Within HSE06, TiNiZnIn (space group F-43m) is found to have a bulk modulus B0 of 130 GPa.

barium aluminum niobate (space group Fm3̄m, #225) was studied in HSE06 (remark: without LO-TO splitting), where its ω_max(Γ) equals 781 cm-1.

Within HISS, AlB2-type calcium disilicide (space group P6/mmm, #191) (under 5 GPa pressure) (remark: without LO-TO splitting) is found to have an ω_max(Γ) of 506 cm-1. Measurements on CaSi2 (layered Zintl phase, R-3m) at ambient pressure find a highest zone-centre phonon of 415 cm⁻¹ (powder, Raman spectroscopy).

Within PBEsol, Ag1 Cu1 Rb2 Se4 Zn2 (space group C2/m, #12) (uniaxially strained by -2.4% along [100]) is found to have a frequency of the lowest Γ-point optical mode (negative values denote imaginary frequencies) of 16.24 cm-1, an average high-frequency dielectric constant of 5.880 and an isotropically averaged refractive index n(λ → ∞) of 2.425.

Rb3 S2 Se2 Ta1 (space group Fmm2, #42) was studied in r2SCAN, where its harmonic average of the effective mass of holes over crystal directions equals 1.426 mₑ.

Ag3PS4 (space group P-43m) (+1% biaxial strain in the (111) plane) was studied in HSE06, where its volume equals 22.4 Å³ per atom. Measurements on unstrained Ag3PS4 (Pmn21) find a volume of 21.32 Å³/atom (diffraction).

Ag1 In1 O4 Zn2 (space group I4̄2m, #121) (uniaxially strained by -3% along [110]) was studied in r²SCAN+D4+SOC, where its strain energy equals 2.887 meV atom⁻¹ and its longitudinal stress in uniaxial tension (+) or compression (−) equals -2.270 GPa.

Ca1 In1 Mg1 Zn2 (space group I4̄m2, #119) was studied in r²SCAN+D4, where its DOS within ~0.2 eV of EF equals 0.451 states/eV per atom.

Within r2SCAN, Li2BaP2 (space group I4/mmm) is found to have a volume of 19.9 Å³ per atom.

H6 Rh1 Y1 (space group R3̄m, #166) was studied in PET-MAD-S 1.6 (machine-learned potential), where its formation energy from the elements equals -0.39 eV per atom.

Within PBEsol, Cd1 O6 Sr2 Te1 (space group Fm3̄m, #225) is found to have a volume of 13.9 Å³ per atom.

Within PBEsol, Fr2CsK3Br6 (space group C2/m) is found to have a volume of 41.4 Å³ per atom.